First-principles data

- YScMn2CSi2 (Cm), (010) surface, 9.2 Å film: DFT (PBEsol) (remark: doubtful: two programs disagree under PBEsol) largest atomic spin magnetic moment 2.034 μ_B
- Ca3Pt4Si2 (C2/m, monoclinic), V_Pt^{×} (3-fold site), 27-atom cell: SCAN+rVV10 electronic DOS in a window of about ±0.4 eV centered on the Fermi energy 0.455 states/eV per atom
- Ba2Sr4Bi3O2 (I4/mmm), (101) surface, 14.9 Å film: DFT (PBEsol) surface formation energy 0.5 J/m^2
- Pd4InGa5 (Cm, monoclinic): DFT (r2SCAN) mean interatomic distance between indium and its 6 nearest neighbouring atoms 2.772 Å, mean interatomic distance between gallium and its 6 nearest neighbouring atoms 2.660 Å
- Pt7Ag2 (P-31m, trigonal): WC theoretical bandgap 0.0 eV
- WMo2S3Se3 (P3m1, trigonal), S_Mo^{×} (next to 3 S and 3 Se), 36-atom cell, from the pure elements: PET-OMat-S+D3(BJ) (machine-learned potential) formation energy 5.2 eV
- Ta2TiO6 (001) (P42/mnm, tetragonal), 8.9 Å film: DFT (PBEsol) surface formation energy 1.5 J/m^2
- Ga2SSeTe (Cm): SevenNet-0+D3(BJ) (machine-learned potential) Voigt–Reuss–Hill shear modulus 16.27 GPa, Hill-averaged Young's modulus 43.10 GPa, Hill-averaged Poisson ratio 0.324, speed of sound (longitudinal, polycrystalline) 3.514 km/s, transverse acoustic velocity vT in polycrystalline form 1.793 km/s, Debye temperature (elastic) 205.1 K
- NaSrAs (110) (F-43m, cubic), 12.6 Å film: HISS+SOC theoretical minimum direct band gap 1.691 eV
- Mo2GaC (R3m, rhombohedral): SevenNet-l3i5 (machine-learned potential) Voigt–Reuss–Hill shear modulus 50.10 GPa, Hill-averaged Young's modulus 136.9 GPa, second-order elastic constant C11 221.7 GPa, second-order elastic constant C12 119.7 GPa, second-order elastic constant C13 152.0 GPa, second-order elastic constant C33 263.6 GPa
- HfFe2Ge (Fm-3m), (110) surface, 12.5 Å film: DFT (r2SCAN) (remark: doubtful: the run may have ended in a false, metastable or unconverged electronic or spin state) largest atomic spin magnetic moment 2.614 μ_B
- PuPt2Si2 (100) (P4/nmm, tetragonal), 6.3 Å film: DFT (PBEsol) (remark: not the ground state) electronic DOS in a window of about ±0.2 eV centered on the Fermi energy 2.229 states/eV per atom, degree of spin polarisation around EF 73.82 %, largest atomic spin magnetic moment 5.172 μ_B
- Zr4SeS3 (C2, monoclinic): hybrid DFT (HSE06) E_onset (α = 10 μm⁻¹) 0.329 eV, spectral reflectance at 589 nm 50.51 %, refractive index at 589 nm 3.357, imaginary refractive index (589 nm) 2.854, refractive index at 193 nm 2.319, imaginary refractive index (193 nm) 1.752
- NiAu2CuSn2 (010) (Immm, orthorhombic), 8.3 Å film: DFT (r2SCAN) work function 4.6 eV
- GeF2 (P212121): r²SCAN+rVV10 (remark: doubtful) cell parameter a 4.457 Å, c 8.020 Å [measured: a = 4.682, b = 5.158, c = 8.312 Å (diffraction, on the paper's own axes)]
- BaPtZn (P63/mmc), (11-20) surface, 6.6 Å film: hybrid DFT (HSE06) theoretical bandgap 0.0 eV
- Co2Pd5Ni4 (P2/m, monoclinic), Zn_Co, 1 in 6: N12 electronic DOS in a window of about ±0.4 eV centered on the Fermi energy 1.342 states/eV per atom, degree of spin polarisation around EF -47.63 %, net spin magnetic moment per cell 18.38 μ_B, largest atomic spin magnetic moment 1.770 μ_B
- YTiCu6 (Pmm2, orthorhombic): DFT-LDA (remark: doubtful: it includes the strain energy of another functional's geometry) formation enthalpy -0.1 eV per atom
- Ca3Ni4In4, thin (001)-oriented layer, about 8 Å thick (on the ordered crystal's own axes): HISS theoretical bandgap 0.0 eV
- BaAgF6 (R-3m, rhombohedral): BLYP formation enthalpy -2.2 eV per atom
- NbPdGa (110) (I4mm, tetragonal), 10.2 Å film: HISS electronic DOS in a window of about ±0.2 eV centered on the Fermi energy 0.469 states/eV per atom
- Pd2Sn2Te5Se3 (P1, triclinic): DFT (PBEsol) mean interatomic distance between tellurium and its 2 nearest neighbouring atoms 2.706 Å
- Mg5Ni3O8 (R-3m, rhombohedral), V_Mg^{×} (site 1 of 3), 32-atom cell, from the pure elements: DFT (PBEsol) (remark: doubtful: two programs disagree under PBEsol) formation energy 5.8 eV
- Au3Ag7 (P-1, triclinic), In_Au (next to 10 Ag and 2 Au), 1 in 9: DFT (r2SCAN) cell parameter a 4.130 Å, unit-cell edge length b 5.827 Å, c 7.663 Å, average distance from the dopant site to its 12 nearest neighbors 2.933 Å, volumetric strain based on volume per atom 0.742 %
- Ga4AlN2P3 (R3m, rhombohedral): DFT (PBEsol) formation enthalpy -0.3 eV per atom
- RbKHgTe (F-43m, cubic), Ba_K, 1 in 8: hybrid DFT (HSE06) (remark: doubtful) net spin magnetic moment per cell 1 μ_B
- Ca2BiSb (R3m, rhombohedral): DFT (PBEsol) formation enthalpy -0.8 eV per atom
- Pd6AuIn8 (R-3, rhombohedral), V_Pd^{×}, 30-atom cell, from the pure elements: MACE-MPA-0 (machine-learned potential) formation energy 1.2 eV
- C4A3 (Ca4Al6O13) (I-43m, cubic), Ti_Al, 1 in 12: LC-ωPBE theoretical HOMO-LUMO energy gap ΔEHL 7.007 eV, net spin magnetic moment per cell 1 μ_B, largest atomic spin magnetic moment 0.879 μ_B
- Mg2RhAu (Fm-3m, cubic), Cu_Rh, 1 in 8: DFT (r2SCAN) electronic DOS in a window of about ±0.4 eV centered on the Fermi energy 0.382 states/eV per atom
- La2Pd5Ge2 (P4/mmm, tetragonal), V_La^{×} (12-fold site), 36-atom cell, from the pure elements: r²SCAN+SOC (remark: doubtful: it includes the strain energy of another functional's geometry) formation energy 4.2 eV
- Zr2Ti3Ge4 (010) (P21/c, monoclinic), 6.9 Å film: DFT-LDA electronic DOS in a window of about ±0.2 eV centered on the Fermi energy 0.978 states/eV per atom